GaB<sub>3</sub>N<sub>2</sub>P<sub>2</sub> (Imm2, orthorhombic) by r²SCAN+D3(BJ) → energy of formation -0.17 eV/atom
CaWO4 (I41/a), +3% uniaxial strain along [001] by r2SCAN → calculated band gap 4.63 eV
Ba<sub>2</sub>ZnF<sub>6</sub> (P-3m1, trigonal), +1.5% uniaxial strain along [0001], other dimensions held by PBEsol → lowest optical phonon at the zone centre (negative if imaginary) -68.49 cm⁻¹, mean electronic relative permittivity 2.756, long-wavelength refractive index (mean over directions) 1.660, birefringence (extraordinary less ordinary index) -0.003
Hf<sub>2</sub>GaC (R3m, rhombohedral) by PBEsol (remark: without LO-TO splitting) → top optical phonon 616 cm-1
CoPt<sub>3</sub>O<sub>6</sub> (Cmmm, orthorhombic), at 8 GPa by r2SCAN (remark: not the ground state; without LO-TO splitting) → top optical phonon 772 cm-1
Cu<sub>2</sub>CdCl<sub>4</sub> (P-42m, tetragonal) by PBEsol0 → calculated band gap 3.10 eV
BaW<sub>2</sub>Se<sub>6</sub> (C2/m, monoclinic) by HISS+SOC (remark: doubtful) → hole mass (harmonic mean over directions) 0.540 m_e
LiScIrSb (F-43m, cubic) by PBEsol → volume 16.2 Å³/atom
LaAg<sub>2</sub>GeSi (I4mm, tetragonal), +2.4% biaxial strain in the (001) plane by HISS → density of states within about 0.2 eV of the Fermi level 0.221 states/eV per atom, energy relative to the unstrained cell 11.62 meV/atom, mean in-plane stress, positive in tension 3.286 GPa
AlAsO4 (Cmmm) by r²SCAN0 → calculated band gap 4.68 eV
CaMg<sub>3</sub>Se<sub>4</sub> (Cm, monoclinic) by MACE-MPA-0 (machine-learned potential) → shear modulus (Hill average) 11.56 GPa, Young's modulus (Hill average) 31.80 GPa, highest zone-centre vibration of the computed cell 272.3 cm⁻¹, Poisson's ratio (Hill average) 0.375, longitudinal speed of sound in a polycrystal 4.354 km/s, transverse speed of sound in a polycrystal 1.946 km/s
YV<sub>2</sub>Ga<sub>2</sub> (I4/mmm, tetragonal), at 15 GPa by r2SCAN → lattice constant a 3.674 Å, lattice constant c 11.67 Å, density 6.964 g/cm³, mean distance to the nearest neighbour 2.547 Å, shortest distance from Ga to its first shell of neighbours 2.430 Å, longest distance from Ga to its first shell of neighbours 2.504 Å
In5Ga3P8 (R3m) by HSE06 → energy of formation -0.37 eV/atom
Ca<sub>2</sub>ZnPAs (Cmc2<sub>1</sub>, orthorhombic) by r²SCAN+D3(BJ) → mean electron mass 0.34 m_e
ferroelectric NaNO<sub>2</sub>, at 10 GPa by PET-OMat-S (machine-learned potential) → volume 10.9 Å³/atom; vs lab value: NaNO2 (Imm2) at ambient pressure: volume = 13.92 Å³/atom (diffraction)
Sc<sub>3</sub>ZnS (Pm-3m, cubic) by HSE06 (remark: without LO-TO splitting) → top optical phonon 535 cm-1